DFT results

compound & symmetry & case & functional & remark & result & experiment \\
\hline
TaBa$_{2}$RbO$_{5}$ & Immm & +1.6% (010) biaxial strain & G0W0+BSE & - & binding energy of the first direct exciton 0.753 eV; spectral position of the lowest-energy bright exciton 4.475 eV; n at 589 nm including e–h interaction 2.076 & - \\
Al$_{2}$V$_{3}$Nb$_{3}$ & I4mm & - & r²SCAN & - & formation energy -0.15 eV per atom & - \\
bismuth oxide & R3m & - & r²SCAN+D3(BJ) & - & volume per atom 18.4 Å³/atom & Bi2O3 (P-421c): volume 16.91 Å³/atom (diffraction) \\
B$_{3}$N$_{2}$P & C222 & - & LDA & - & theoretical lowest direct band-gap energy E$_{dir}$ 1.364 eV & - \\
Zn$_{2}$PtNi$_{3}$La$_{4}$ & Cm & - & PET-OMat-S (machine-learned potential) & - & transverse acoustic velocity v$_{T}$ in polycrystalline form 1.535 km s⁻¹; elastic Debye temperature θ$_{D}$ 186.0 K & - \\
RhAgK$_{2}$F$_{6}$ & Fm$\bar{3}$m & - & GGA-PBEsol & - & static dielectric constant ε$_{0}$ 18.5 & - \\
KNaLiSb & R3m & - & PET-OMat-S (machine-learned potential) & - & formation energy -0.46 eV per atom & - \\
TiCu2Pd & P4/mmm & - & GGA-PBEsol & doubtful: the cell and its end members may not have kept one structure & energy relative to the composition-weighted average of TiPd$_{3}$ and TiCu$_{3}$ in their Pm$\bar{3}$m forms 20.66 meV/atom & - \\
InFe$_{6}$Si & P4/mmm & - & r²SCAN & doubtful: it relaxed to a cell whose proportions differ from the given one's by over 8%; without LO-TO splitting & highest optical phonon frequency at Γ 337 cm^-1 & - \\
W2NbRu2Cu & P4mm & - & BEEF-vdW & - & formation energy 0.12 eV per atom & - \\
Ga$_{2}$ZnCuSr & I$\bar{4}$m2 & - & r²SCAN & - & ρλ product along [001] 12.16 10⁻¹⁶ Ω m² & - \\
IrNbTa$_{2}$ & Fm$\bar{3}$m & - & r²SCAN & - & volume per atom 16.7 Å³/atom & - \\